Computed values

## Ca2Pd3Si (R-3m, no. 166)
HSE results
remark: without LO-TO splitting
highest-frequency Γ mode without LO–TO splitting: 259 cm-1

## GaAlN2 (P4/mmm, no. 123)
HSE results
remark: without LO-TO splitting
highest-frequency Γ mode without LO–TO splitting: 680 cm-1

## CoI3 (R-3), at 6 GPa
vdW-DF-cx results
remark: without LO-TO splitting
highest-frequency Γ mode without LO–TO splitting: 254 cm-1

## Nb2V3Al (R-3m, no. 166), (11-20) biaxial strain, ε = +2.4%
HSE results
remark: without LO-TO splitting
highest-frequency Γ mode without LO–TO splitting: 425 cm-1

## Ag2GaBO4 (I-4, no. 82)
PBEsol+D3 results
remark: without LO-TO splitting
highest-frequency Γ mode without LO–TO splitting: 882 cm-1

## PdInBi (P63mc, no. 186)
GGA-PBEsol results
remark: without LO-TO splitting
highest-frequency Γ mode without LO–TO splitting: 156 cm-1

## BaHfRuAs2 (I-4m2, no. 119)
GGA-PBEsol results
remark: without LO-TO splitting
highest-frequency Γ mode without LO–TO splitting: 240 cm-1

## Sn3S2Se4 (P-3m1, no. 164)
rVV10 results
remark: without LO-TO splitting
highest-frequency Γ mode without LO–TO splitting: 297 cm-1

## Pb5Sn3 (R3m, no. 160)
r²SCAN results
remark: without LO-TO splitting
highest-frequency Γ mode without LO–TO splitting: 147 cm-1

## TaB2 (Pmmn)
MACE-MPA-0 (machine-learned potential) results
remark: without LO-TO splitting
highest-frequency Γ mode without LO–TO splitting: 613 cm-1

## cubic K2LiAlF6 (Fm-3m, no. 225)
GGA-PBEsol results
remark: without LO-TO splitting
highest-frequency Γ mode without LO–TO splitting: 565 cm-1

## TiAgZnIn (P4mm, no. 99)
GGA-PBEsol results
remark: without LO-TO splitting
highest-frequency Γ mode without LO–TO splitting: 229 cm-1

## HgZn2Te3 (C2, no. 5)
r²SCAN results
remark: without LO-TO splitting
highest-frequency Γ mode without LO–TO splitting: 186 cm-1

## CaRhZn (Imma, no. 74)
GGA-PBEsol results
remark: without LO-TO splitting
highest-frequency Γ mode without LO–TO splitting: 244 cm-1

## Cs2K2OBr2 (I4/mmm, no. 139)
GGA-PBEsol results
remark: without LO-TO splitting
highest-frequency Γ mode without LO–TO splitting: 249 cm-1

## Au2NiGa (P4/mmm), on the lattice of Ir2NiGa
GGA-PBEsol results
remark: without LO-TO splitting
highest-frequency Γ mode without LO–TO splitting: 266 cm-1

## InAlAsBi (P-4m2)
PET-MAD-S 1.6 (machine-learned potential) results
remark: without LO-TO splitting
highest-frequency Γ mode without LO–TO splitting: 328 cm-1

## TaNb3C2N2 (P-6m2, no. 187)
GGA-PBEsol results
remark: without LO-TO splitting
highest-frequency Γ mode without LO–TO splitting: 740 cm-1

## Ru2Rh (P-6m2, no. 187)
HSEsol results
remark: without LO-TO splitting
highest-frequency Γ mode without LO–TO splitting: 277 cm-1

## cobalt aluminide (P213, no. 198)
EAM (force field) results
remark: without LO-TO splitting
highest-frequency Γ mode without LO–TO splitting: 332 cm-1

## MgHgSe2 (P3m1, no. 156)
GGA-PBEsol results
remark: without LO-TO splitting
highest-frequency Γ mode without LO–TO splitting: 289 cm-1

## CdAl2S4 (R-3m)
rVV10 results
remark: without LO-TO splitting
highest-frequency Γ mode without LO–TO splitting: 558 cm-1
experimental value: CdAl2S4 (I-4): highest zone-centre phonon = 449 cm⁻¹ (single crystal, Raman scattering)

## In4N3As (P3m1, no. 156)
GGA-PBEsol results
remark: without LO-TO splitting
highest-frequency Γ mode without LO–TO splitting: 527 cm-1

## GdSnO (P4/nmm, no. 129)
GGA-PBEsol results
remark: without LO-TO splitting
highest-frequency Γ mode without LO–TO splitting: 488 cm-1

## In2Ga2S3Se (R3m, no. 160), +2% (0001) biaxial strain, out-of-plane dimension fixed
r²SCAN+D3(BJ) results
remark: without LO-TO splitting
highest-frequency Γ mode without LO–TO splitting: 312 cm-1

## CaPtSiGe2 (I4mm, no. 107), (110) biaxial strain, ε = +2.4%
HSE results
remark: without LO-TO splitting
highest-frequency Γ mode without LO–TO splitting: 350 cm-1

## Ag2VPO6 (C2/m, no. 12), under 8 GPa pressure
r²SCAN results
remark: without LO-TO splitting
highest-frequency Γ mode without LO–TO splitting: 1107 cm-1

## ScAg5 (P4/mmm, no. 123)
GGA-PBEsol results
remark: without LO-TO splitting
highest-frequency Γ mode without LO–TO splitting: 203 cm-1

## Ag2CuIn (Pmmm)
GGA-PBEsol results
remark: without LO-TO splitting
highest-frequency Γ mode without LO–TO splitting: 176 cm-1

## Zr3Ti6CN2 (C2/m, no. 12)
PET-MAD-S 1.6 (machine-learned potential) results
remark: without LO-TO splitting
highest-frequency Γ mode without LO–TO splitting: 639 cm-1

## Sc2RuAl (P4/mmm, no. 123), under 1.5 GPa pressure
AM05 results
remark: without LO-TO splitting
highest-frequency Γ mode without LO–TO splitting: 306 cm-1

## scheelite-type YVO4 (I41/a)
r²SCAN results
remark: without LO-TO splitting
highest-frequency Γ mode without LO–TO splitting: 848 cm-1
experimental value: highest zone-centre phonon = 829 cm⁻¹ (Raman)